Calculated properties

- CdHfSi2O7 (C2): r²SCAN volume 12.2 Å³ per atom
- orthorhombic CoIr3 (Imm2, #44), ferromagnetic alignment: r²SCAN (remark: doubtful) volume 13.6 Å³ per atom
- cubic BiRuTi6 (Pm-3, #200), at 6 gigapascals: rMS-RPBEl volume 16.4 Å³ per atom
- tetragonal Ru2MoNb3 (P4/mmm, #123), biaxial ε∥ = -2%, (001) plane: BEEF-vdW volume 16.0 Å³ per atom
- Ba3NiRu2Ir3As6 (F222), -1.2% biaxial strain in the (100) plane: HSE06 volume 20.8 Å³ per atom
- monoclinic Sn2Ag5Cu (Pm, #6), -1.5% axial strain in the [001] direction: PBEsol volume 17.4 Å³ per atom
- triclinic C30H12O4 (P-1, #2), at 4 gigapascals: rVV10 volume 8.2 Å³ per atom; vs measured: C30H12O4 (P-1) at ambient pressure: volume 9.64 Å³/atom (100 K, diffraction)
- orthorhombic SnPbS3 (Cmcm, #63): HSE12+SOC volume 23.8 Å³ per atom
- tetragonal GaFeO4 (I4_1md, #109): r²SCAN volume 9.5 Å³ per atom
- monoclinic SnZr2SSe5 (Cm, #8): PET-MAD-S 1.6+D3(BJ) (machine-learned potential) volume 25.3 Å³ per atom
- 1T-PdSe2, -1.2% axial strain in the [0001] direction: r²SCAN volume 20.4 Å³ per atom; vs measured: unstrained PdSe2 (Pbca): volume 21.20 Å³/atom (diffraction)
- trigonal Al4Ga3InN8 (P3m1, #156), at 3 gigapascals: PBEsol volume 11.2 Å³ per atom
- monoclinic Au3Cu3Co2 (P2/m, #10): MACE-MPA-0 (machine-learned potential) volume 14.3 Å³ per atom
- monoclinic Mo2V7 (C2/m, #12): PBEsol volume 13.5 Å³ per atom
- ZnTa2O6 (C2), -1.2% biaxial strain in the (001) plane: r²SCAN volume 12.3 Å³ per atom; vs measured: unstrained ZnTa2O6 (Pbcn): volume 11.32 Å³/atom (diffraction)
- tetragonal SnSi3 (P-4m2, #115): MACE-MPA-0 (machine-learned potential) volume 24.0 Å³ per atom
- rhombohedral Ga6InN4As3 (R3m, #160), biaxial ε∥ = -0.5%, (0001) plane: PBEsol volume 16.3 Å³ per atom
- tetragonal Al4NiAgRu2 (P4mm, #99): HISS+SOC volume 13.5 Å³ per atom
- orthorhombic IrY3 (Cmcm, #63): PBEsol volume 25.9 Å³ per atom
- Ti3Te4 (R-3), -2% biaxial strain in the (0001) plane: HSE06 volume 27.6 Å³ per atom
- C16H22Br6F2N2Si (P-1): r²SCAN+rVV10 volume 11.7 Å³ per atom
- orthorhombic Cu2Te (Cmcm, #63), biaxial ε∥ = +1%, (010) plane: r²SCAN+D3(BJ) volume 19.2 Å³ per atom
- orthorhombic TiMg2SiN4 (Pmn2_1, #31): TM volume 11.5 Å³ per atom
- monoclinic SnGeSSe (P2_1/m, #11), biaxial ε∥ = +1%, (001) plane: rev-vdW-DF2 volume 24.6 Å³ per atom